formula & space group & system & expt. & theory & calculated VBM–CBM gap [eV] \\
\hline
CaMgLi & I4mm & - & - & PBEsol & 0.0 \\
Ga$_2$HfLa & Cmmm & - & - & HISS & 0.0 \\
CrB-type NbB & - & +1.6% (001) biaxial strain & unstrained NbB (Cmcm): band gap 0 eV (a metal, no gap) & optB88-vdW & 0.0 \\
Y2Ga2Se & C2/m & - & - & HISS & 0.0 \\